We ran mBEEF on rock-salt niobium(IV) carbide in Fm-3m, cubic and found that its mean atomic volume is 11.1 Å³ per atom. Experimentally, it has a volume of 11.16 Å³/atom (diffraction). We ran MS0 on ordered In0.25Ga0.75P0.75As0.25 in R3m, rhombohedral ((0001) in-plane biaxial strain of -0.5%) and found that its mean atomic volume is 22.1 Å³ per atom.